First-principles data

Within PET-OMat-S (machine-learned potential), Ag₂PdAuSn₂ (space group P4/nmm) is found to have a lowest ω_opt(Γ) (< 0 if imaginary) of 16.19 cm-1.

ordered K₀.₅Na₀.₅Sr₀.₅Ca₀.₅Cl₃ (space group R3) was studied in PBEsol, where its ΔEf equals -2.26 eV/atom.

Within HSE06, La₂MoO₆ (space group I4̄2m) (at a pressure of 6 GPa) is found to have a calculated smallest direct gap of 5.027 eV and a median ħω of optical transitions of 9.574 eV. Measurements on La2MoO6 (I-42m) at ambient pressure find a band gap of 3.65 eV (powder, absorption edge from reflection spectrum).

LaHg₂Tl (space group Fm3̄m) was studied in LDA, where its ΔEf equals -0.51 eV/atom.

VCr₂InB₄ (space group Pmmm) was studied in r²SCAN+rVV10, where its D(E) averaged from about 0.2 eV below to about 0.2 eV above EF equals 0.484 states/eV per atom.

B2 TiAu (space group Pm3̄m) (at a pressure of 2.5 GPa) was studied in AM05 (remark: doubtful), where its cell volume per atom equals 16.4 Å³ per atom. Experiment gives TiAu (Pm-3m) at ambient pressure a volume of 17.23 Å³/atom (diffraction).

Within r²SCAN-L, AgSc2CSn (space group P4/mmm) is found to have a ΔEf of -0.37 eV/atom.

Within HSE06, CaGeTe₂ (space group Fd3̄m) is found to have a cell volume per atom of 29.8 Å³ per atom.

Within r2SCAN, Ta₃MoN₂ (space group P3m1) (-3% biaxial strain parallel to (0001)) is found to have a D(E) averaged from about 0.2 eV below to about 0.2 eV above EF of 0.492 states/eV per atom, a strain energy Es of 20.92 meV/atom and a mean in-plane stress (negative in compression) of -9.380 GPa.

Sr₂SnO₄ (space group P4₂/ncm) was studied in BEEF-vdW, where its median ħω of optical transitions equals 8.145 eV.

ordered Sn₀.₅Ge₀.₅Se (space group Pm) (+1.5% [010] uniaxial strain) was studied in LDA, where its hole effective mass mh* harmonically averaged over directions equals 0.339 mₑ.

GeWSSe₃ (space group Pm) was studied in LAK (remark: doubtful: it includes the strain energy of another functional's geometry), where its ΔEf equals -0.22 eV/atom.

PtAu4Mg4 (space group I4/mmm) (on the lattice of PtAu4Ag4) was studied in vdW-DF3-opt2, where its D(E) averaged from about 0.2 eV below to about 0.2 eV above EF equals 0.377 states/eV per atom.

Zr3Co2In3 (space group P-62m) was studied in PBEsol, where its cell volume per atom equals 18.3 Å³ per atom.

Within PBEsol, NiPt (space group P2/m) (+2% uniaxial strain along [001]) is found to have a maximum first-shell bond length around platinum of 2.783 Å and a strain averaged over the two transverse directions of -0.582 %.

GeSb (space group R3m) (lattice parameters set to SiSb values) was studied in r²SCAN+rVV10, where its elastic stiffness c33 equals 25.94 GPa, its elastic stiffness c44 equals 12.80 GPa and its Poisson's ratio (Voigt–Reuss–Hill average) equals 0.239.